MgRuGe2O6 (C2/m), on the lattice of MgRuPb2O6 by HSE03 → density of states within about 0.2 eV of the Fermi level 0.164 states/eV per atom, spin polarisation near the Fermi level -4.50 %, largest spin moment on one atom 1.046 μB
orthorhombic Al$_{4}$N$_{3}$P (Pmm2) by vdW-DF3-opt2 → density of states within about 0.2 eV of the Fermi level 0.071 states/eV per atom
orthorhombic IIn (Cmme) by DFT (LDA) → density of states within about 0.2 eV of the Fermi level 0.723 states/eV per atom, mean Fermi velocity 3.447 10⁵ m/s
Heusler Co$_{2}$FeSi, uniaxial [001] strain of -3.6% by DFT-r2SCAN → density of states within about 0.2 eV of the Fermi level 0.209 states/eV per atom, mean Fermi velocity 7.815 10⁵ m/s, largest spin moment on one atom 3.115 μB, energy relative to the unstrained cell 11.24 meV/atom, uniaxial stress, positive in tension -9.347 GPa [experiment: unstrained Co2FeSi (L2_1 full Heusler, Fm-3m): ordered moment = 2.6 μB (for Fe, 300 K, XMCD at L2)]
tetragonal Ta$_{3}$VW$_{2}$ (P4/mmm) by DFT-r2SCAN → density of states within about 0.2 eV of the Fermi level 1.019 states/eV per atom, Drude plasma energy (mean over directions) 6.976 eV, Drude plasma energy (in the basal plane) 7.372 eV, Drude plasma energy (along c) 6.106 eV, resistivity times mean free path, ρλ (mean over directions) 5.969 10⁻¹⁶ Ω m², resistivity times mean free path, ρλ (in the basal plane) 5.227 10⁻¹⁶ Ω m²
Ni3ZnAl2 (P4/mmm) by DFT-PBEsol → density of states within about 0.2 eV of the Fermi level 0.473 states/eV per atom, shear modulus (Hill average) 64.20 GPa, Young's modulus (Hill average) 171.3 GPa, elastic constant C11 202.7 GPa, elastic constant C12 159.6 GPa, elastic constant C13 155.7 GPa
A15 AuV$_{3}$, +2.4% equibiaxial strain in (001) by DFT-r2SCAN (remark: doubtful: the average over energy may be far from the value at the Fermi level itself, and can even change the other way) → density of states within about 0.2 eV of the Fermi level 1.658 states/eV per atom
CrB (Cmcm) by DFT-r2SCAN → density of states within about 0.2 eV of the Fermi level 0.604 states/eV per atom, mean Fermi velocity 3.608 10⁵ m/s
Sr2AgMg (P4/mmm), on the lattice of Sr2AgZn by SG4 → density of states within about 0.2 eV of the Fermi level 0.906 states/eV per atom
InAu2Al (P4/mmm) by r2SCAN+SOC → density of states within about 0.2 eV of the Fermi level 0.374 states/eV per atom, mean Fermi velocity 10.39 10⁵ m/s
orthorhombic CoIrSi$_{2}$ (Pmn2$_{1}$) by optB88-vdW → density of states within about 0.2 eV of the Fermi level 0.473 states/eV per atom
B2 MnPd (Pm-3m), -1% biaxial strain in the (110) plane by DFT (LDA) (remark: not the ground state) → density of states within about 0.2 eV of the Fermi level 0.698 states/eV per atom, spin polarisation near the Fermi level -58.89 %, largest spin moment on one atom 3.664 μB, energy relative to the unstrained cell 2.530 meV/atom, mean in-plane stress, positive in tension -2.994 GPa [experiment: unstrained MnPd (CuAuI type, P4/mmm): ordered moment = 4.4 μB (for Mn, 298 K, neutron diffraction)]
LiPtIn2 (Fm-3m) by MS2 → density of states within about 0.2 eV of the Fermi level 0.229 states/eV per atom, mean Fermi velocity 11.76 10⁵ m/s
Ti2W2Ru (I4/mmm) by DFT-HSE06 → density of states within about 0.2 eV of the Fermi level 0.448 states/eV per atom
monoclinic BiSbTe (C2/m), at p = 1 GPa by r2SCAN+D4 → density of states within about 0.2 eV of the Fermi level 0.133 states/eV per atom
Y2Cu3Ga (Cm) by AM05 → density of states within about 0.2 eV of the Fermi level 0.658 states/eV per atom
tetragonal Ag$_{3}$Zr$_{2}$ (P4/nmm), +1% equibiaxial strain in (100) by DFT (LDA) → density of states within about 0.2 eV of the Fermi level 0.618 states/eV per atom
Cd3Pt4Zn (I4/mmm) by optB88-vdW → density of states within about 0.2 eV of the Fermi level 0.253 states/eV per atom
tetragonal In$_{2}$ZnZr (P4/mmm), at p = 1.5 GPa by MS2 → density of states within about 0.2 eV of the Fermi level 0.252 states/eV per atom, mean Fermi velocity 8.633 10⁵ m/s
TaNb3TiN5 (P3m1) by DFT-PBEsol → density of states within about 0.2 eV of the Fermi level 0.305 states/eV per atom, shear modulus (Hill average) 212.6 GPa, Young's modulus (Hill average) 524.4 GPa, elastic constant C11 590.6 GPa, elastic constant C12 213.4 GPa, elastic constant C13 136.1 GPa
cubic InSY$_{3}$ (Pm-3m) by LAK → density of states within about 0.2 eV of the Fermi level 0.508 states/eV per atom
monoclinic NbSi$_{4}$Ti$_{3}$ (Pm) by DFT-PBEsol → density of states within about 0.2 eV of the Fermi level 0.494 states/eV per atom, shear modulus (Hill average) 106.1 GPa, Young's modulus (Hill average) 262.6 GPa, Poisson's ratio (Hill average) 0.238, longitudinal speed of sound in a polycrystal 7.897 km/s, transverse speed of sound in a polycrystal 4.633 km/s
cubic CaGaTiZn (F-43m), keeping the CaScZnGa lattice by r2SCAN+SOC → density of states within about 0.2 eV of the Fermi level 0.709 states/eV per atom, largest spin moment on one atom 1.109 μB, largest orbital moment on one atom, in size 0.023 μB
cubic MgNY$_{3}$ (Pm-3m), -3% equibiaxial strain in (001) by rMGGAC (remark: doubtful: the average over energy may be far from the value at the Fermi level itself, and can even change the other way) → density of states within about 0.2 eV of the Fermi level 0.735 states/eV per atom